Simulation summary

Compound & Space group & Case & Method & Remark & Highest zone-center phonon [cm⁻¹] & experimental value \\
\hline
ZnGa2STe2Se & P1 & -0.8% biaxial strain in the (100) plane & r2SCAN & without LO-TO splitting & 322 & - \\
AlAgSe₂ & P4₂/m & - & r2SCAN & without LO-TO splitting & 436 & - \\
Fe₂MnSi & Fm-3m & - & PBEsol & without LO-TO splitting & 350 & - \\
beta-AlCo & - & +1.2% shear deformation between [110] and [001] & LDA & without LO-TO splitting & 361 & - \\
Al3TaO7 & C2221 & - & HSEsol & without LO-TO splitting & 1000 & - \\
In5Ga2P7 & I-4m2 & on the lattice of In5Ga2As7 & PBEsol & without LO-TO splitting & 309 & - \\
CsCl-type KH & Pm-3m & - & PET-OMat-S+D3(BJ) (machine-learned potential) & without LO-TO splitting & 449 & - \\
ZnO & P3m1 & - & r2SCAN & without LO-TO splitting & 564 & ZnO (P63mc): highest zone-centre phonon = 551.7 cm⁻¹ (single crystal, 10 K, inelastic neutron scattering) \\
gamma-WO₃ & - & - & PBEsol & doubtful: the cells may differ in a second way, such as a distortion that only some of them made, so their differences needn't come from the stated change; without LO-TO splitting & 1064 & - \\
Zn₃HgPb₂O₆ & P3m1 & - & PBEsol & without LO-TO splitting & 522 & - \\
A15 GaV₃ & - & - & PET-MAD-S 1.6 (machine-learned potential) & without LO-TO splitting & 251 & - \\
TaSi2 & Cmcm & - & r2SCAN & without LO-TO splitting & 449 & - \\
Al₃CuNbTa & R3m & uniaxially strained by +1% along [1-100] & r2SCAN & without LO-TO splitting & 540 & - \\
NbYO₄ & F-43m & - & vdW-DF3-opt1 & without LO-TO splitting & 947 & NbYO4 (M fergusonite (monoclinic), C2/c): highest zone-centre phonon = 832 cm⁻¹ (Raman-active modes only, Raman spectroscopy) \\
ordered Cd₀.₈₇₅Zn₀.₁₂₅Te & P3m1 & - & Stillinger-Weber (force field) & without LO-TO splitting & 259 & - \\
Al₃BN₂Sb₂ & P3m1 & - & HISS & without LO-TO splitting & 1029 & - \\
RhLuH₆ & R-3m & constrained to the LaRhH₆ lattice & SevenNet-0 (machine-learned potential) & without LO-TO splitting & 1820 & - \\
Sr2Ni3P4 & P-4m2 & - & PET-OMat-S (machine-learned potential) & without LO-TO splitting & 307 & - \\
Ge5Si2C & P3m1 & -0.75% uniaxial strain along [11-20] & PBEsol & without LO-TO splitting & 729 & - \\
Cu₄TiAgPt₄ & Pmmm & (100) in-plane biaxial strain of -3% & EAM (force field) & doubtful: it relaxed to a cell whose proportions differ from the given one's by over 8%; without LO-TO splitting & 278 & - \\
AlBN2 & Pmn21 & -0.5% biaxial strain in the (001) plane & PBEsol & without LO-TO splitting & 1007 & - \\
GeSe & R-3m & +1.2% shear deformation between [1-100] and [11-20] & rVV10 & without LO-TO splitting & 239 & unstrained GeSe (gamma, hexagonal layered, P63mc): highest zone-centre phonon = 269 cm⁻¹ (Raman spectroscopy) \\
barium monoferrite (Fe₂BaS₄) & - & - & SevenNet-l3i5 (machine-learned potential) & without LO-TO splitting & 426 & - \\
HgCdZn₂S₃Se & Pm & (001) in-plane biaxial strain of -1.2% & Stillinger-Weber (force field) & without LO-TO splitting & 442 & - \\
ScGd₃C & Pm-3m & - & MACE-MPA-0 (machine-learned potential) & without LO-TO splitting & 193 & - \\
In₂SnPd & Cmmm & - & PBEsol & without LO-TO splitting & 181 & - \\
MoWSi₂C₄ & P3m1 & uniaxially strained by +2% along [0001] & PET-OMat-S (machine-learned potential) & without LO-TO splitting & 773 & - \\
Sr₄AsBiO & I4mm & - & PBEsol & without LO-TO splitting & 305 & - \\
Cd₂BeTe₃ & P3m1 & - & PBEsol & without LO-TO splitting & 471 & - \\
PtMoNbTi & F-43m & constrained to the TiNbMoCo lattice & HSE06 & without LO-TO splitting & 253 & - \\
ZnAg₂I₄ & P-42m & - & GFN1-xTB (tight binding) & without LO-TO splitting & 156 & - \\
ScAgO2 & P63/mmc & at 8 GPa & r2SCAN & without LO-TO splitting & 718 & - \\